When cubic BaSrHf₂O₆ in Fm-3m is calculated with hybrid DFT (HSE06), the calculated bandgap is 5.27 eV.
When orthorhombic Na₂PtSe₂ in Cmc2₁ is calculated with HSE06+D3, the calculated bandgap is 1.85 eV.
When monoclinic TbNbO₄ in P2/c is calculated with r²SCAN+rVV10 (remark: 4f levels left out), the calculated bandgap is 3.86 eV.
When BaCo2In9 in P6/mmm is calculated with r²SCAN+rVV10, the calculated bandgap is 0.00 eV.
We ran hybrid DFT (HSE06) on rhombohedral ScIn₃S₆ in R3 and found that its calculated bandgap is 2.31 eV.
We ran hybrid DFT (HSE06) on rhombohedral TlY(BO₃)₂ in R-3 and found that its calculated bandgap is 4.03 eV.
When X2-Sc₂SiO₅ (start: r²SCAN) is calculated with GW (G0W0 from r²SCAN), the calculated bandgap is 7.50 eV.
When monoclinic CaMo₅O₈ in P2₁/c is calculated with hybrid DFT (HSE06), the calculated bandgap is 0.75 eV.
When orthorhombic Sr₃In₂P₄ in Pnnm is calculated with HSE06 with spin-orbit coupling, the calculated bandgap is 1.32 eV.
When Ba8Zr3Sb4O24 in I4/mmm is calculated with hybrid DFT (HSE06), the calculated bandgap is 5.23 eV.
We ran evGW0 on chalcopyrite MgSiP₂ and found that its calculated bandgap is 2.43 eV. Measurements on it find a band gap of 2.2 eV.
We ran TASK on orthorhombic YSbSe₃ in Pnma and found that its calculated bandgap is 1.98 eV.
When monoclinic Al₂Te₃ in Cc is calculated with DFT (r2SCAN), the calculated bandgap is 1.85 eV. As measured, Al2Te3 (hexagonal, P63mc) has a band gap of 2.3 eV.
We ran hybrid DFT (HSE06) on Ag2CdSiTe4 in I-42m and found that its calculated bandgap is 1.11 eV.
When monoclinic AgGe₂As₃ in Cc is calculated with hybrid DFT (HSE06), the calculated bandgap is 0.00 eV.
We ran evGW0 on MgAl₂O₄ spinel and found that its calculated bandgap is 9.07 eV.